Calculated properties

At the PET-OMat-S (machine-learned potential) level, Sc$_{2}$Te (I4/mmm, tetragonal) shows a bulk modulus of 68 GPa.

At the r²SCAN level, KTlSeS (Ima2, orthorhombic) shows a hole mass (harmonic mean over directions) of 0.991 m_e, a highest zone-centre vibration of the computed cell of 272.2 cm⁻¹ and an energy of mixing from KTlSe2 and KTlS2 in the I4/mcm structure of 5.433 meV/atom.

At the r²SCAN level, LuBiO3 (R-3) (at 4 GPa) shows a static permittivity of 25.7.

According to r²SCAN, HgZn2CdSSe3 (Cm) has a volume of 24.9 Å³ per atom.

According to TPSS, LaAg2GeSi (I4mm) (+1.2% biaxial strain in the (001) plane) has a density of states within about 0.2 eV of the Fermi level of 0.272 states/eV per atom.

At the PBEsol level, BaOsAsO$_{6}$ (P312, trigonal) (remark: not the ground state; doubtful) shows a bulk modulus of 102 GPa.

According to HSE06, ScHfN$_{2}$ (R$\bar{3}$m, rhombohedral) has a density of states within about 0.2 eV of the Fermi level of 0.191 states/eV per atom and a mean Fermi velocity of 9.842 10⁵ m/s.

At the PBE0 level, SrAgSCl (P4/nmm, tetragonal) (ε = +2.4% along [001], all other strain components zero) shows a calculated smallest direct gap of 2.829 eV.

At the WC level, Zn2In3AlO8 (R-3m) (remark: doubtful: it includes the strain energy of another functional's geometry) shows an energy of formation of -1.81 eV per atom.

At the r2SCAN+SOC level, A15 V$_{3}$Ir (Pm$\bar{3}$n, cubic) shows a density of states within about 0.2 eV of the Fermi level of 0.526 states/eV per atom.

According to HSE06, MnMo3S8 (R-3m) has a net moment of 0.15 μB per atom.

At the vdW-DF3-opt1 level, BaZnGa (P$\bar{6}$m2, hexagonal) (remark: without LO-TO splitting) shows a top optical phonon of 183 cm⁻¹.

At the MACE-MPA-0 (machine-learned potential) level, Rh4AgLi (Pmmm) (+3.6% shear strain between [010] and [001]) shows an energy relative to the unstrained cell of 4.205 meV/atom and a shear stress of 2.610 GPa.

According to r²SCAN, FePt (P4/nmm, tetragonal) (remark: doubtful: it relaxed to a cell whose proportions differ from the given one's by over 8%) has a lowest optical phonon at the zone centre (negative if imaginary) of 80.88 cm⁻¹.

According to rVV10, ZrSe$_{3}$ (P2$_{1}$/m, monoclinic) (+2% [010] uniaxial strain) has a lowest optical phonon at the zone centre (negative if imaginary) of 39.69 cm⁻¹.

According to TM, Sr$_{2}$CaPt$_{3}$Si$_{6}$ (C2/m, monoclinic) has a calculated band gap of 0.00 eV.

According to SG4, CsRbAu$_{2}$F$_{8}$ (Imm2, orthorhombic) has a volume of 19.0 Å³ per atom.

At the r2SCAN+D3(BJ) level, Mo$_{2}$O$_{2}$Br$_{7}$Cl (P1, triclinic) shows a density of 4.371 g/cm³, a mean distance to the nearest neighbour of 2.193 Å, a lattice constant a of 6.550 Å, a lattice constant b of 6.593 Å, a lattice constant c of 7.917 Å and a mean distance from Cl to its nearest neighbour of 2.305 Å.

According to HSE06, Na$_{6}$OS$_{2}$ (P$\bar{3}$m1, trigonal) has a calculated smallest direct gap of 2.977 eV, a hole mass (harmonic mean over directions) of 0.873 m_e, a shear modulus (Hill average) of 23.04 GPa, a Young's modulus (Hill average) of 56.69 GPa, an elastic constant C11 of 62.38 GPa and an elastic constant C12 of 16.05 GPa.

At the HISS+SOC level, HgMg$_{2}$S$_{2}$Se (R3m, rhombohedral) shows a mean electron mass of 0.18 electron masses.

According to HSEsol, W$_{4}$MoC$_{5}$ (P$\bar{6}$m2, hexagonal) has a density of states within about 0.2 eV of the Fermi level of 0.105 states/eV per atom.

According to HSE06, MoNb$_{2}$W$_{3}$ (P4/mmm, tetragonal) (remark: without LO-TO splitting) has a top optical phonon of 273 cm⁻¹.

At the BEEF-vdW level, YAg2Ga2 (Fmmm) shows a volume of 20.4 Å³ per atom.

At the SG4 level, Mg2ScSn (P4/mmm) shows a volume of 21.3 Å³ per atom.

At the HSE06 level, Na2BiInS4 (P2/m) (on the lattice of Na2BiInSe4) shows a calculated band gap of 1.76 eV.

According to HSE06, SrNiAlGe$_{2}$ (I4mm, tetragonal) has a volume of 19.1 Å³ per atom.

According to HSE06, Hf$_{2}$Sn (Cmmm, orthorhombic) has a density of states within about 0.2 eV of the Fermi level of 0.492 states/eV per atom.

According to MACE-MPA-0 (machine-learned potential), Li$_{2}$AlIrO$_{4}$ (P2/m, monoclinic) (biaxially strained by +2% in the (100) plane) has an energy relative to the unstrained cell of 8.022 meV/atom and a mean in-plane stress, positive in tension of 6.840 GPa.

According to r²SCAN, Cs$_{3}$KH$_{4}$ (Pm$\bar{3}$m, cubic) has a hole mass (harmonic mean over directions) of 0.698 m_e and a highest zone-centre vibration of the computed cell of 556.1 cm⁻¹.

At the LDA level, Pd3Mg2In (P-3m1) shows a volume of 15.5 Å³ per atom.

At the r²SCAN level, Ca2Cu2AsSb (P-6m2) (+2.4% biaxial strain in the (10-10) plane, other dimensions held) shows a lowest optical phonon at the zone centre (negative if imaginary) of 64.59 cm⁻¹.

According to r²SCAN, B19 VPt (+1.6% [010] uniaxial strain) has a lattice constant a of 4.360 Å, a lattice constant b of 2.724 Å, a lattice constant c of 4.763 Å, a density of 14.45 g/cm³, a mean distance to the nearest neighbour of 2.666 Å and a shortest distance from Pt to its first shell of neighbours of 2.666 Å. Experiment gives VPt (Pmma) a = 4.42 Å (on the paper's own axes).